Computed values

According to HSE, LiReO<sub>4</sub> (space group P6<sub>3</sub>mc, #186) has a calculated E<sub>g</sub> of 5.98 eV.
At the r2SCANh level, LaBiO<sub>2</sub>Cl<sub>2</sub> (space group Pmma, #51) shows a calculated E<sub>g</sub> of 5.03 eV.
According to BEEF-vdW, LiAgMnS<sub>2</sub> (space group Fdd2, #43) has a calculated E<sub>g</sub> of 1.66 eV.
According to r2SCANh, Li<sub>3</sub>GaP<sub>2</sub> (space group Cmce, #64) has a calculated E<sub>g</sub> of 2.09 eV. Measurements on it find a band gap of 2.18 eV (powder, UV-Vis reflectance).
According to HSE, KSc<sub>2</sub>F<sub>7</sub> (space group Cmmm, #65) has a calculated E<sub>g</sub> of 8.34 eV.
According to r²SCAN, CaCO<sub>3</sub>-IIIb has a calculated E<sub>g</sub> of 5.51 eV.
According to r2SCAN+rVV10, Cs<sub>2</sub>AgSb (space group Cmcm, #63) has a calculated E<sub>g</sub> of 1.36 eV.
At the HSE level, LiTl2AgTe2 (space group P-4m2) shows a calculated E<sub>g</sub> of 1.04 eV.
According to HSE, Li3TaS4 (space group P-43m) has a calculated E<sub>g</sub> of 4.24 eV.
According to HSE, PI<sub>3</sub>Cl<sub>2</sub> (space group Pmmn, #59) has a calculated E<sub>g</sub> of 2.42 eV.
At the HSE level, KVO3 (space group Pbcm) shows a calculated E<sub>g</sub> of 4.66 eV. In the lab, it shows a band gap of 3.1 eV (powder, 295 K, diffuse reflectance).
At the HSE level, CsK<sub>2</sub>TaS<sub>4</sub> (space group Cmc2<sub>1</sub>, #36) shows a calculated E<sub>g</sub> of 3.63 eV.
According to r²SCAN, UTa<sub>2</sub>N<sub>2</sub> (space group R-3m, #166) has a calculated E<sub>g</sub> of 0.00 eV.
At the r2SCAN+U level, Pr<sub>4</sub>Mn<sub>3</sub>GeO<sub>12</sub> (space group P-1, #2) (remark: 4f levels left out) shows a calculated E<sub>g</sub> of 0.26 eV.
At the DD-r2SCANH with spin-orbit coupling level, BiKF4 (space group P2_1/m, no. 11) shows a calculated E<sub>g</sub> of 7.47 eV.
According to r²SCAN, BaSrPtH<sub>6</sub> (space group Aea2, #41) has a calculated E<sub>g</sub> of 1.80 eV.
According to r2SCAN+rVV10, ZnInGaS<sub>4</sub> (space group R3m, #160) has a calculated E<sub>g</sub> of 0.32 eV.
According to GGA-PBE, K<sub>3</sub>LuCl<sub>6</sub> (space group R3, #146) has a calculated E<sub>g</sub> of 5.32 eV.
At the HSE level, BaHfF<sub>6</sub> (space group Fm-3m, #225) shows a calculated E<sub>g</sub> of 9.10 eV.
At the r2SCANh level, CuAlPN<sub>3</sub> (space group Cc, #9) shows a calculated E<sub>g</sub> of 3.21 eV.
According to HSE, NaAlGe (space group P4/nmm, #129) has a calculated E<sub>g</sub> of 0.00 eV.
At the GGA-PBE level, NaNbO<sub>3</sub> (space group P2<sub>1</sub>/c, #14) shows a calculated E<sub>g</sub> of 3.09 eV. As measured, NaNbO3 (Pbcm) has a band gap of 3.4 eV (approximate typical value).
At the r²SCAN level, BeAs<sub>2</sub> (space group I4<sub>1</sub>/amd, #141) shows a calculated E<sub>g</sub> of 0.00 eV.
At the HSE level, Si3B4O12 (space group R3) shows a calculated E<sub>g</sub> of 7.87 eV.
At the HSE level, HgBF<sub>4</sub> (space group C2, #5) shows a calculated E<sub>g</sub> of 3.96 eV.
According to r2SCANh, LaMoN<sub>3</sub> (space group R3c, #161) has a calculated E<sub>g</sub> of 2.04 eV.
According to HSEsol, KCu<sub>2</sub>NbS<sub>4</sub> (space group Ama2, #40) has a calculated E<sub>g</sub> of 2.76 eV.
At the r2SCAN+D4 level, C<sub>2</sub>H<sub>3</sub>N<sub>2</sub>Br<sub>2</sub> (space group P-1, #2) shows a calculated E<sub>g</sub> of 1.55 eV.
According to r²SCAN, La2RhSi3 (space group P6/mmm) has a calculated E<sub>g</sub> of 0.00 eV.
At the HSE level, Hg2S (space group Cmcm) shows a calculated E<sub>g</sub> of 1.61 eV.
According to r2SCAN+rVV10, K<sub>2</sub>Fe<sub>3</sub>CuAs<sub>4</sub> (space group C222, #21) has a calculated E<sub>g</sub> of 0.00 eV.
According to r2SCAN+U, cubic perovskite KMnF<sub>3</sub> has a calculated E<sub>g</sub> of 4.07 eV.